{"compound": "SnZnSi2O6", "space_group": "C2/c", "system": "under biaxial strain of +1.5% in the (100) plane", "method": "r²SCAN", "remark": "doubtful", "hole conductivity effective mass (directional harmonic mean) [m₀]": 4.212}
{"compound": "SmB5P", "space_group": "P4mm", "method": "r²SCAN", "DOS near EF (about ±0.2 eV) [states/eV per atom]": 0.724, "spin polarisation near the Fermi level [%]": 66.96, "largest local magnetic moment (spin contribution) [Bohr magnetons]": 5.409}
{"compound": "GeSi3O8", "space_group": "C2/m", "method": "GGA-PBE", "hole conductivity effective mass (directional harmonic mean) [m₀]": 1.346}
{"compound": "HfTiC2", "space_group": "R-3m", "method": "GGA-PBE", "heat of formation [eV per atom]": -0.9}
{"compound": "SnPtSe4", "system": "two-dimensional structure, using the SnPtS4 cell parameters", "method": "HSE06", "calculated E_gap [eV]": 1.3}
{"compound": "LaSi2 (lanthanum disilicide)", "space_group": "P4132", "method": "PET-OMat-S (machine-learned potential)", "volume per atom [Å3/atom]": 22}
{"compound": "SiO2", "space_group": "P6322", "system": "at 4 GPa", "method": "non-SCC DFTB (tight binding)", "volume per atom [Å3/atom]": 13, "experiment": "SiO2 (P3221) at ambient pressure: volume 12.54 Å³/atom (diffraction)"}
{"compound": "LaBiAl2O6", "space_group": "P-3m1", "method": "LDA", "remark": "doubtful: it includes the strain energy of another functional's geometry", "heat of formation [eV per atom]": -2.8}